Simulation summary

crystal; symmetry; case; observed; method; remark; result
NiPtW2; Pmmm; -; -; PBE; -; atomic volume 14.6 Å³ per atom
NbSiC2; P6_3mc; -; -; PBE; -; "unit-cell parameter a 3.224 angstrom; lattice parameter c 11.05 angstrom; crystal density 4.841 g/cm3; average nearest-neighbor distance 1.967 angstrom"
Al2InGaN4; P4/mmm; -; -; PBEsol; -; "crystal density 6.202 g/cm3; average nearest-neighbor distance 2.039 angstrom; unit-cell parameter a 3.040 angstrom; lattice parameter c 8.532 angstrom; Ga-site bond length averaged over the 6 nearest neighbours 2.101 angstrom"
L12 Ni3Ge; -; -; -; SevenNet-0 (machine-learned potential); -; atomic volume 11.3 Å³ per atom
GaGe2InTe5; P3m1; -; -; rev-vdW-DF2; -; atomic volume 28.2 Å³ per atom
TiSiO4; F-43m; under an applied pressure of 1.5 GPa; -; PBEsol; -; atomic volume 20.3 Å³ per atom
Ti2LuCsO6; Amm2; under an applied pressure of 1.5 GPa; -; HSE06; -; calculated min. direct gap 4.461 eV
SnMg2SiN4; I-4; biaxially strained by +1% in the (001) plane; -; PBEsol; -; "strain energy 1.013 meV atom⁻¹; avg. in-plane stress (+ = tension) 1.367 GPa"
BiLa2F2Cl; P4mm; -; -; PET-MAD-S 1.6 (machine-learned potential); doubtful: the cell is unstable against strain in DFT; B0 71 GPa
Mn3CrO8; C2/m; uniaxially strained by +0.8% along [001]; -; PBE; -; "unit-cell parameter a 8.818 angstrom; cell length b 5.763 angstrom; lattice parameter c 4.467 angstrom; crystal density 5.045 g/cm3; average nearest-neighbor distance 1.892 angstrom; shortest center-to-vertex distance in the Cr coordination polyhedron 1.901 angstrom"
Al2NiRu; P2_1; -; -; SevenNet-l3i5 (machine-learned potential); -; "GH 50.26 GPa; polycrystalline Young's modulus (Hill) 136.6 GPa"
Pb2RuTaO6; P4/mmm; -; -; LDA; -; total magnetic moment per atom 0.08 μB/atom
ZnMgO2; P-4m2; -; -; PBE; -; "crystal density 4.117 g/cm3; average nearest-neighbor distance 1.991 angstrom; unit-cell parameter a 3.284 angstrom; lattice parameter c 4.551 angstrom; O-site bond length averaged over the 4 nearest neighbours 1.998 angstrom"
Nb2TaCN2; Imm2; biaxially strained by +1.5% in the (001) plane; -; PBEsol; -; "near-Fermi-level density of states (DOS, window half-width ≈ 0.2 eV) 0.384 states/eV per atom; strain energy 8.444 meV atom⁻¹; avg. in-plane stress (+ = tension) 8.402 GPa"
SMoO6; P4/mbm; -; -; PBEsol; doubtful: the gap is so narrow that the bands may be crossed or inverted; calculated min. direct gap 0.070 eV
RuMgP2; R3m; -; -; PET-OMat-S (machine-learned potential); -; lowest optical phonon frequency at Γ (imaginary shown as negative) 65.70 1/cm
WNbKO6; Imma; -; -; HSE06@PBE; -; calculated electronic band gap 4.54 eV
AuAg2Bi2; Cmce; +2.4% biaxial strain in the (100) plane, other dimensions held; -; PBEsol; -; calculated electronic band gap 0.00 eV
L12 Pt3Sc; Pm-3m; -; a = 3.954 Å (diffraction); PBEsol; -; "crystal density 16.96 g/cm3; average nearest-neighbor distance 2.794 angstrom; unit-cell parameter a 3.951 angstrom; Sc-site bond length averaged over the 12 nearest neighbours 2.794 angstrom"
SrCu2O3; Cmmm; at 3 GPa; SrCu2O3 (Cmmm): a = 3.93 Å (290 K, powder X-ray diffraction, on the paper's own axes); r2SCAN; -; "unit-cell parameter a 3.905 angstrom; cell length b 11.44 angstrom; lattice parameter c 3.433 angstrom; crystal density 5.689 g/cm3; average nearest-neighbor distance 2.003 angstrom; shortest center-to-vertex distance in the Sr coordination polyhedron 2.598 angstrom"
Hf3Sr2BaO9; P4/mmm; -; -; PBEsol; -; formation enthalpy -3.48 eV per atom
ZrHfN2; P-6m2; -; -; PBEsol; -; atomic volume 11.9 Å³ per atom
TiZrI8; C2; biaxially strained by -1% in the (100) plane; -; PBE+D3(BJ); -; atomic volume 37.0 Å³ per atom
CuCo; C2/m; C2/m configuration; -; PET-OMat-S (machine-learned potential); -; "polycrystalline transverse sound velocity 2.754 km/s; Debye temperature from elastic wave velocities 408.9 K"